Simulation summary

According to r²SCAN, Mo₂NdRbO₈ (Pbcn, #60) has a volume of 17.0 Å³/atom. Experiment gives it a volume of 16.66 Å³/atom (diffraction).
According to r²SCAN+rVV10, C₉H₆O₃OsTe (P2₁/c, #14) has a nearest neighbours (H–C) of 1.08 Å, a nearest neighbours (C–O) of 1.14 Å, a nearest neighbours (C–C) of 1.39 Å, a nearest neighbours (Os–H) of 1.67 Å and a nearest neighbours (C–Te) of 2.14 Å.
At the r²SCAN level, EuBN2 (R-3c) shows a sunlight absorbed by an opaque piece of 76 %, a daylight through a 10 nm film of 77 %, a width of hyperbolic range of 0.00 eV and a mean interband ε2 from 800 to 2500 nm of 10.
According to r²SCAN, TaNi12In3 (P4/mmm) has a mean Bader basin volume (Ta) of 12.4 Å³, a mean Bader basin volume (Ni) of 12.0 Å³ and a mean Bader basin volume (In) of 14.1 Å³.
According to r²SCAN, BiSn₃Au₄Ba₂ (P4̄m2, #115) has a theoretical band gap of 0.00 eV.
At the r²SCAN level, Y2PtAl6 (P-3m1) shows a mean Bader basin volume (Y) of 16.3 Å³, a mean Bader basin volume (Pt) of 33.6 Å³ and a mean Bader basin volume (Al) of 17.3 Å³.
At the r²SCAN level, Bi₂Pd₃Se₂ (I2₁3, #199) shows a unscreened plasma energy of free electrons of 3.50 eV, a lowest plasmon of 12.60 eV, a sunlight absorbed by an opaque piece of 43 %, a daylight through a 10 nm film of 26 % and a mean interband ε2 from 800 to 2500 nm of 36.
According to r²SCAN+rVV10, C₁₁H₁₈BNO₅ (P2₁, #4) has a mean electron effective mass of 2.80 m_e.